| crystal | symmetry | case | functional | remark | result | experiment |
|---|---|---|---|---|---|---|
| VNb2TaSi4 | Pmmm | at 12 GPa | SevenNet-l3i5 (machine-learned potential) | doubtful: it relaxed to a cell whose proportions differ from the given one's by over 8% | volume 14.4 Å3/atom | - |
| Co2Pt3Ni3 | Cm | - | PBEsol | - | volume 12.5 Å3/atom | - |
| Nb$_4$Ga$_3$ | I4/mmm, no. 139 | - | PBEsol | - | heat of formation -0.19 eV per atom | - |
| Ta$_4$Cr$_2$C$_3$ | P3m1, no. 156 | - | PBEsol | - | elastic stiffness coefficient c$_{44}$ 113.3 GPa; Poisson's ratio (Voigt–Reuss–Hill average) 0.271; polycrystalline P-wave velocity 5.900 km s⁻¹; polycrystalline shear wave velocity 3.309 km s⁻¹; Debye temperature from elastic constants 475.0 K | - |
| NbAs$_2$ | C2/m, no. 12 | - | r2SCAN | - | d$_{min}$(Nb–first shell) 2.670 angstrom; longest center-to-vertex distance in the Nb coordination polyhedron 3.415 angstrom | - |
| InAlWO6 | P-31c | -1.2% biaxial strain in the (11-20) plane | r2SCAN | - | volume 10.9 Å3/atom | - |
| Mo$_5$V | C2/m, no. 12 | - | LDA | - | N(E) within ~0.2 eV of E$_F$ 0.554 states/eV per atom | - |
| CrNiF6 | R-3 | - | r2SCAN | - | theoretical band gap 0.32 eV | - |
| FeAl | Pm-3m | - | EAM (force field) | - | volume 13.5 Å3/atom | volume 12.32 Å³/atom (diffraction) |
| HfZrSn2S8 | C2/m | +2.4% biaxial strain in the (001) plane | HSE06@PBE | - | theoretical direct band gap 0.962 eV | - |
| Li$_4$Sr$_4$Bi$_3$Sb | I4mm, no. 107 | ε_[100] = -0.75%, uniaxial | evGW0@r2SCAN | - | theoretical direct band gap 1.386 eV | - |
| Sn4C2TeSe | P-6m2 | - | HSE12 | - | theoretical band gap 0.00 eV | - |